In the lab, Ni (Fm-3m) shows an ordered moment of 0.6 μB (for Ni, reduced to saturation at 0 K) and a plasma energy of 4.88 eV (Drude fit by eye to infrared optical constants). In the lab, Ni (Fm-3m) shows a product of resistivity and mean free path of 18.3 10⁻¹⁶ Ω m² (film, 295 K, by Fuchs' model, Fuchs-Sondheimer fit of resistivity against thickness). Calculations on γ-Ni with revPBE yield a density of states N(E) averaged over approximately E_F ± 0.4 eV of 1.571 states/eV per atom, a DOS spin polarization near E_F of -69.23 %, a maximum spin magnetic moment on a single atom of 0.624 Bohr magnetons, an isotropically averaged Drude plasma energy of 6.871 eV and an orientationally averaged ρλ figure of merit of 4.280 10⁻¹⁶ Ω m². With DFT-PBE, we obtain for CsW2O6 [Fd-3m] a density of states N(E) averaged over approximately E_F ± 0.4 eV of 0.506 states/eV per atom. Calculations on HfZr3C3N [C2/m] with PBE+rVV10L yield a density of states N(E) averaged over approximately E_F ± 0.4 eV of 0.202 states/eV per atom. Calculations on orthorhombic PdS2 with DFT (r2SCAN) yield a density of states N(E) averaged over approximately E_F ± 0.4 eV of 0.127 states/eV per atom. Calculations on a N_O center (next to 1 Cr and 2 Nb) in CrNbO4 [I-4m2] (x_N = 12.5%) with DFT (r2SCAN) yield a density of states N(E) averaged over approximately E_F ± 0.4 eV of 0.283 states/eV per atom, a DOS spin polarization near E_F of 99.99 %, a net spin magnetisation per cell of 5 Bohr magnetons and a maximum spin magnetic moment on a single atom of 2.544 Bohr magnetons. Calculations on Ga3Al2AsSb4 [Cm] with DFT (r2SCAN) (remark: doubtful) yield a density of states N(E) averaged over approximately E_F ± 0.4 eV of 0.020 states/eV per atom. Calculations on a Cu_Al (q = 0) center in Ag2CuAl2 [Immm] (35-site supercell) with DFT (r2SCAN) yield a density of states N(E) averaged over approximately E_F ± 0.4 eV of 0.288 states/eV per atom. Calculations on rock-salt HfN [Fm-3m] with DFT-PBE yield a density of states N(E) averaged over approximately E_F ± 0.4 eV of 0.306 states/eV per atom. Calculations on a V_Ti (q = 0) center (site 1 of 3) in Ti4Mo4C5 [Cm] (26-site supercell) with DFT (r2SCAN) yield a density of states N(E) averaged over approximately E_F ± 0.4 eV of 0.525 states/eV per atom. Calculations on a Bi_Ta center in TaWS4 [P-6m2] (on 1 of 4 sublattice sites) with rev-vdW-DF2 yield a density of states N(E) averaged over approximately E_F ± 0.4 eV of 0.257 states/eV per atom. Calculations on Ga substituting for Li in LiZn3 [P63/mmc] (1 in 6) with DFT-PBEsol yield a density of states N(E) averaged over approximately E_F ± 0.4 eV of 0.221 states/eV per atom. With DFT-PBE, we obtain for IrNiSi2 [Pmm2] a density of states N(E) averaged over approximately E_F ± 0.4 eV of 0.276 states/eV per atom. With RPBE, we obtain for a N_i (q = 0) center in Mg2AlB6 [P6/mmm] (36-site supercell) a density of states N(E) averaged over approximately E_F ± 0.4 eV of 0.143 states/eV per atom. Calculations on ZnNi2O4 [Fd-3m] with DFT (LDA) yield a density of states N(E) averaged over approximately E_F ± 0.4 eV of 0.591 states/eV per atom, a DOS spin polarization near E_F of 67.03 % and a maximum spin magnetic moment on a single atom of 0.709 Bohr magnetons. Calculations on CdSnPBi [R3m] with DFT-PBE yield a density of states N(E) averaged over approximately E_F ± 0.4 eV of 0.087 states/eV per atom. Calculations on Hf4ZrN5 [R-3m] with DFT (r2SCAN) yield a density of states N(E) averaged over approximately E_F ± 0.4 eV of 0.292 states/eV per atom. With DFT-PBEsol, we obtain for an Al_Si center (next to 4 Ge, 2 Si, 4 Ti and 2 W) in WTi3Si3Ge [Pm] (x_Al = 8.33%) a density of states N(E) averaged over approximately E_F ± 0.4 eV of 0.603 states/eV per atom. Calculations on a W_Mo center in Ta2Mo2CN [I-4m2] (on 1 of 10 sublattice sites) with DFT (r2SCAN) yield a density of states N(E) averaged over approximately E_F ± 0.4 eV of 0.421 states/eV per atom. With DFT-PBEsol, we obtain for a Ni_Co center in Co [Fm-3m] (on 1 of 27 sublattice sites) a density of states N(E) averaged over approximately E_F ± 0.4 eV of 1.117 states/eV per atom, a DOS spin polarization near E_F of -62.52 %, a net spin magnetisation per cell of 43.19 Bohr magnetons and a maximum spin magnetic moment on a single atom of 1.696 Bohr magnetons. With DFT-PBEsol, we obtain for a Pb_In center in hexagonal Sc3In (x_Pb = 16.7%) (remark: doubtful) a density of states N(E) averaged over approximately E_F ± 0.4 eV of 1.431 states/eV per atom. Calculations on 4Ha-NbSe2 with DFT-PBEsol (remark: doubtful) yield a density of states N(E) averaged over approximately E_F ± 0.4 eV of 0.702 states/eV per atom. With DFT-PBE, we obtain for the (100) surface of IrPtSi2 [Pmn21] (3.5 Å film) a density of states N(E) averaged over approximately E_F ± 0.4 eV of 0.592 states/eV per atom. Calculations on Cr substituting for V in NbVN2 [Pmm2] (1 in 8) with DFT-PBE (remark: doubtful) yield a density of states N(E) averaged over approximately E_F ± 0.4 eV of 0.191 states/eV per atom. Calculations on PdAu [Pm-3m] with MS2 (remark: doubtful) yield a density of states N(E) averaged over approximately E_F ± 0.4 eV of 0.633 states/eV per atom.